Within a Pourbaix diagram (r2SCAN+U, with tabulated energies of ions and oxides), BiMnO(AsO4) (P-1, No. 2) is found to have a maximum fraction of atoms other than O and H dissolved or released as gas at pH 0 between 1.23 and 1.8 V of 67 %, a volume of oxygen-bearing solid products relative to the original volume at the maximum Pourbaix decomposition energy (pH 0, 1.23 to 1.8 V) of 0.4 and a highest energy above the Pourbaix hull at pH 0 for potentials from 1.23 to 1.8 V of 0.33 eV per atom.